Computed values

* CO2 (Pa-3), P = 3 GPa: r2SCAN+D3(BJ) computed smallest direct gap 7.812 eV
* La2BiAsO4Te2 (Amm2): HSE12 computed smallest direct gap 1.446 eV
* Au2CuIn4 (R-3m), with the lattice vectors of Au2CuSn4: hybrid DFT (HSE06) computed band gap 0.0 eV
* C10H14O4Pt (P-1): HSE06+D3 volume 9 Å³ per atom [lab value: volume = 9.54 Å³/atom (200 K, diffraction)]
* SnO2 (Fd-3m), +4.5% shear, axes [110] and [001]: DFT (r2SCAN) (remark: doubtful) hole mass (harmonic mean over directions) 3.247 m_e
* BaTa7O9 (P4/mmm): HSEsol bulk modulus 253 GPa
* Fe5Ge (Cmmm): DFT (r2SCAN) lattice constant a 3.952 Å, lattice constant b 11.75 Å, lattice constant c 3.124 Å, density 8.058 g/cm³, mean distance to the nearest neighbour 2.493 Å
* ordered Fr2KI0.5Cl2.5 (P-3m1): DFT (PBEsol) computed smallest direct gap 3.366 eV
* Ag2CrSe2F (Pmmn), ferromagnetic order: AM05 net magnetic moment 0.5 μB per atom
* CrZrTaC3 (Imm2): SevenNet-0 (machine-learned potential) lowest optical phonon at the zone centre (negative if imaginary) 118.7 cm⁻¹
* NpP2 (P4/nmm): hybrid DFT (HSE06) computed band gap 0.0 eV
* SrVSbO6 (P1): PET-OMat-S (machine-learned potential) volume 15 Å³ per atom